Formula, Symmetry, Case, Functional, Remark, Result, observed
L21 Ni2MnIn, -, -, DFT-r2SCAN, -, cell volume per atom 14 Å³/atom, volume = 14.01 Å³/atom (diffraction)
BiNbO4, P2/c, -, DFT-PBE, -, formation energy -2.1 eV per atom, -
Pt2Zn, "I4/mmm, no. 139", -, DFT-r2SCAN, -, cell volume per atom 15 Å³/atom, -
Mg3MoO6, "R3, no. 146", -, r²SCAN+U, -, bulk modulus K 151 GPa, -
Bi6MoO12, "R-3, no. 148", temperature: 300, DFT-r2SCAN, -, "four-phonon scattering rate of heat-carrying phonons normalized to their total rate at 300 K (Boltzmann equation, r2SCAN functional) 22 %; MFP below which phonons contribute 50% of κ_lat at 300 K (r²SCAN, BTE) 6.5 nm", -
MoIrGa, F-43m, -, vdW-DF-cx, -, formation energy -0.2 eV per atom, -
sodium borofluoride, "I4_1/a, no. 88", -, DFT-r2SCAN, -, net magnetic moment μ 0.0 μB/atom, -
Li6MgTiN4, "I-4, no. 82", -, DFT-r2SCAN, -, net magnetic moment μ 0.0 μB/atom, -
Na2MgZnP2, "Ibam, no. 72", start: r²SCAN, GW (G₀W₀@r²SCAN), -, calculated bandgap energy 2.5 eV, -
PbTa2Te4, R-3m, -, "r²SCAN+rVV10, from the Fermi surface", -, mean plasma frequency 3.17 eV, -
PdPo, "P6_3/mmc, no. 194", -, DFT-r2SCAN, -, cell volume per atom 23 Å³/atom, -
SiO(SO4), "C2/c, no. 15", -, r²SCAN+rVV10, -, cell volume per atom 10 Å³/atom, -
NaGeP, "R3m, no. 160", -, DFT-r2SCAN, -, cell volume per atom 22 Å³/atom, -
CuTe, F-43m, -, "r²SCAN+rVV10, from the optical spectrum", -, plasma frequency of the conduction electrons 6.00 eV, -
LiZn3SbSe2, "Imm2, no. 44", -, DFT-r2SCAN, -, average electron effective mass 0.12 m₀, -
LiBeSb, "F-43m, no. 216", "temperature: 300, grain: 50", Boltzmann equation in r²SCAN, -, average lattice thermal conductivity at 300 K from the Boltzmann transport equation with r2SCAN 44.07 W m-1 K-1; lattice thermal conductivity κL at 300 K with 50 nm grains (r2SCAN) 10.0 W m-1 K-1, -
ScMn2B4, "Immm, no. 71", -, DFT-r2SCAN, -, largest local moment 2.54 μB; saturation magnetisation μ_0M_s 0.00 T; magnitude of the spin polarization at the Fermi level 0.0 %; E(lowest non-FM order) − E(FM) -13 meV per magnetic atom, -
RbZrCl5, "C2/m, no. 12", compare: mixture, DFT-PBE, -, V_atom (PBE) 32.28 Å³/atom; GGA-PBE formation energy E_form -1.917 eV per atom, -
orthorhombic silver sulfocyanide, "Pnnm, no. 58", -, DFT-r2SCAN, without LO-TO splitting, highest Γ-point phonon frequency 2177 cm⁻¹, "AgSCN (C2/c): highest zone-centre phonon = 2150 cm⁻¹ (powder, Raman)"
RaTa2O6, P-31m, -, DFT-r2SCAN, -, formation energy -3.2 eV per atom, -
Y2GeS, "R-3m, no. 166", temperature: 300, "PET-OMAD, anharmonic (SCPH), on a structure that the potential relaxed and DFT didn't", -, "lowest static phonon frequency in the supercell at 300 K (SCPH, machine-learned potential) 67 cm⁻¹; static-limit frequency of the lowest-lying mode that doubles the unit cell, from SCPH at 300 K with a machine-learned force field 72 cm⁻¹; anharmonicity score σ^A with quantum zero-point fluctuations at 300 K from SCPH using an MLIP 0.18; vibrational free energy at 300 K from SCPH with a machine-learned potential -16.1 meV per atom; lowest temperature of dynamical stability from SCPH with an MLIP 0.0 K; anharmonicity measure σ^A at 300 K without zero-point motion (SCPH, machine-learned potential) 0.18", -
ZrBeZn, P63mc, -, DFT-PBEsol, -, ω_log 19.9 meV; twice the first moment of the Eliashberg function α²F(ω) 197 meV², -
LuScNi3B6, Amm2, -, DFT-r2SCAN, -, shear modulus of elasticity 149.7 GPa; Young's modulus of elasticity 363 GPa, -
β-stannous sulfide, "Cmcm, no. 63", -, r²SCAN with independent particles and vdW-DF3-opt2's gap, -, independent-particle electronic dielectric constant 18.96; polarization anisotropy of the absorption onset 0.48 eV, "SnS (Pnma): electronic permittivity = 19 (single crystal, along b, 300 K, oscillator fit to polarised far-infrared reflectivity)"